Gd(C6H4O3N)(SO4)·2H2O (P-1): calculated and measured properties

Volume: lab: 11.00 Å³/atom (293 K, diffraction) | calculated: r²SCAN+rVV10 10.63 Å³/atom